PtSe2Br6 (P-1) | HSE06 | calculated bandgap 2.27 eV
WIn₂O₆ (P4₂/mnm) | HSE06 | calculated bandgap 3.07 eV
In₂HgPbTe₄ (I222) | HSE06 | calculated bandgap 0.00 eV
Co₃U₃Sb₄ (I4̄3d) | PBE | calculated bandgap 0.00 eV [experiment: band gap 0 eV (metallic, no gap)]
GaZnSbTe (P1) | HSE06 | calculated bandgap 1.31 eV
GaCo₄CsSe₆ (F222) | r2SCAN | calculated bandgap 0.77 eV
thorium nitride bromide (P4/nmm) | HSE06+D3 | calculated bandgap 3.52 eV
CsMgCl3 (P63/mmc) | DD-r2SCANH with spin-orbit coupling | calculated bandgap 8.87 eV [experiment: band gap 8.5 eV]
triclinic dimagnesium diborate | PBE0 | calculated bandgap 7.89 eV
TiCoBe4 (Cmmm), no spin | r2SCAN | calculated bandgap 0.00 eV
CdTlBr₃ (Pnma) | HSE06 | calculated bandgap 3.64 eV
RuFe₂V₃Sb₃ (Imm2) | HSE06 | calculated bandgap 0.00 eV
buetschliite (K₂CaC₂O₆) | HSE06 | calculated bandgap 6.35 eV
stannous sulfide (Cmc2₁) | evGW0 | calculated bandgap 1.57 eV [experiment: SnS (orthorhombic, Pnma): band gap 1.08 eV]
CrCoLa₂O₆ (P2₁/c) | r2SCAN | calculated bandgap 1.12 eV
Be₇Mn₆ (R3̄m) | r2SCAN | calculated bandgap 0.00 eV
beta-GaO(OH) (Pmn21) | HSE06 | calculated bandgap 4.95 eV [experiment: GaO(OH) (Pnma): band gap 5.27 eV (film)]
ordered Cs₀.₂₅K₀.₇₅F (I4̄3m) | HSE06 with spin-orbit coupling | calculated bandgap 7.65 eV
Ga₃Ti₅Li (P6₃/mcm) | r2SCAN | calculated bandgap 0.00 eV
plumbous fluoride (P4/nmm) | HSE06 | calculated bandgap 5.25 eV [experiment: PbF2 (phase not stated): band gap 5.8 eV (300 K)]
Na6TaNbSe8 (P-4) | HSE06 | calculated bandgap 2.27 eV
Rb2TcI6 (Fm-3m) | HSE06 | calculated bandgap 1.68 eV
ordered RbAlSe₁.₅S₀.₅ (C2) | HSEsol | calculated bandgap 3.07 eV
La₂TeI₂ (P3̄m1) | vdW-DF-cx | calculated bandgap 0.00 eV
MnSr₂SbO₆ (I4/m) | r2SCAN | calculated bandgap 0.43 eV
BiKF₄ (P4/mmm) | HSE06 | calculated bandgap 4.96 eV
Cs₂GeI₂Cl₄ (I4/mmm) | DD-r2SCANH with spin-orbit coupling | calculated bandgap 2.29 eV
HgVO3 (R-3) | r2SCAN+U | calculated bandgap 2.38 eV
zinc blende ZnSe | HSE06 | calculated bandgap 2.33 eV [experiment: band gap 2.8 eV (bulk)]
Ba₄Cs₂I₉ (P1̄) | r2SCAN+rVV10 | calculated bandgap 0.33 eV
KSbS₂ (C2/c) | HSE06 | calculated bandgap 2.21 eV [experiment: band gap 1.67 eV (polycrystal, 300 K, database entry flagged as not calculated)]
PdSr₂H₄ (R3m) | HSE06 | calculated bandgap 1.89 eV